Benchmark for C2H6N8O5 (P-1)

### Volume
| source | value | notes |
|---|---|---|
| r2SCAN+rVV10 | 9.21 Å³/atom | calculated |
| measured | 9.74 Å³/atom | 173 K, diffraction |